{"formula": "CaGa", "sg": "Cmcm", "xc": "PBEsol", "electronic density of states near the Fermi level (within about 0.2 eV) [states/eV per atom]": 0.465, "average v_F [10⁵ m/s]": 5.497, "G_H [GPa]": 27.65, "E_VRH [GPa]": 67.43, "Voigt-Reuss-Hill Poisson ratio ν_VRH": 0.219, "longitudinal sound velocity v_l (polycrystalline) [km s⁻¹]": 4.571}
{"formula": "AlBNSb", "sg": "R3m", "case": "on the lattice of AlBNAs", "xc": "SCAN", "electronic density of states near the Fermi level (within about 0.2 eV) [states/eV per atom]": 0.124}
{"formula": "TiWMoNi", "sg": "F-43m", "xc": "PBE", "electronic density of states near the Fermi level (within about 0.2 eV) [states/eV per atom]": 1.283, "average v_F [10⁵ m/s]": 2.583}
{"formula": "orthorhombic CuAl2", "sg": "Cmcm", "case": "on the lattice of TiAl2", "xc": "PBE", "electronic density of states near the Fermi level (within about 0.2 eV) [states/eV per atom]": 0.414}
{"formula": "hexagonal ScAuGe", "sg": "P63mc", "xc": "LDA", "remark": "doubtful", "electronic density of states near the Fermi level (within about 0.2 eV) [states/eV per atom]": 0.180}
{"formula": "D019 Ti3In", "sg": "P63/mmc", "xc": "r2SCAN", "remark": "doubtful", "electronic density of states near the Fermi level (within about 0.2 eV) [states/eV per atom]": 0.758}
{"formula": "tetragonal VMoC", "sg": "I-4m2", "xc": "LDA", "electronic density of states near the Fermi level (within about 0.2 eV) [states/eV per atom]": 0.690}
{"formula": "rhombohedral W3Nb2", "sg": "R-3m", "case": "on the lattice of W3Mo2", "xc": "PBEsol", "electronic density of states near the Fermi level (within about 0.2 eV) [states/eV per atom]": 0.455, "isotropically averaged Drude plasma energy [eV]": 7.634, "ω_p (basal plane) [eV]": 7.695, "c-axis Drude plasma frequency [eV]": 7.510, "mean ρ_0 × λ over crystal directions [10⁻¹⁶ Ω m²]": 7.513, "resistivity–mean free path product in the basal plane [10⁻¹⁶ Ω m²]": 7.536}
{"formula": "face-centered cubic Li", "xc": "vdW-DF2", "electronic density of states near the Fermi level (within about 0.2 eV) [states/eV per atom]": 0.492, "average v_F [10⁵ m/s]": 7.866, "G_H [GPa]": 5.79, "E_VRH [GPa]": 15.42, "elastic stiffness coefficient c11 [GPa]": 17.09, "elastic stiffness coefficient c12 [GPa]": 14.39, "experimental value": "Li (Im-3m): Young's modulus 11.8 GPa; Li (bcc, Im-3m): shear modulus 4.3 GPa"}
{"formula": "hexagonal MgCuP", "sg": "P63/mmc", "xc": "PW91", "electronic density of states near the Fermi level (within about 0.2 eV) [states/eV per atom]": 0.113}
{"formula": "hexagonal PdS", "sg": "P63/mmc", "xc": "PBE", "electronic density of states near the Fermi level (within about 0.2 eV) [states/eV per atom]": 0.523, "average v_F [10⁵ m/s]": 4.143}
{"formula": "Mo", "case": "+0.8% biaxial strain in the (001) plane", "xc": "PW91", "electronic density of states near the Fermi level (within about 0.2 eV) [states/eV per atom]": 0.650, "average v_F [10⁵ m/s]": 7.631, "isotropically averaged Drude plasma energy [eV]": 8.456, "ω_p (basal plane) [eV]": 8.442, "c-axis Drude plasma frequency [eV]": 8.484, "mean ρ_0 × λ over crystal directions [10⁻¹⁶ Ω m²]": 6.122, "experimental value": "Mo (Im-3m): product of resistivity and mean free path 7.7 10⁻¹⁶ Ω m² (film, 295 K, by Fuchs' model, Fuchs-Sondheimer fit of resistivity against thickness); unstrained Mo (Im-3m): plasma energy 7.2 eV (295 K, Drude fit), plasma energy 5.78 eV (from infrared Drude fit, optical), plasma energy 7.5 eV"}
{"formula": "hexagonal LaAuGe", "sg": "P63mc", "case": "-0.8% uniaxial strain along [0001]", "xc": "r2SCAN+SOC", "remark": "doubtful", "electronic density of states near the Fermi level (within about 0.2 eV) [states/eV per atom]": 0.168}
{"formula": "hexagonal Pt3Ir", "sg": "P-6m2", "case": "on the lattice of Ru3Ir", "xc": "RPBE", "electronic density of states near the Fermi level (within about 0.2 eV) [states/eV per atom]": 1.633, "average v_F [10⁵ m/s]": 3.143}
{"formula": "fluorite-type AuGa2", "xc": "RPBE+D3", "electronic density of states near the Fermi level (within about 0.2 eV) [states/eV per atom]": 0.318, "average v_F [10⁵ m/s]": 11.24}
{"formula": "Zr4CN3", "sg": "Pm-3m", "xc": "PBE", "electronic density of states near the Fermi level (within about 0.2 eV) [states/eV per atom]": 0.291}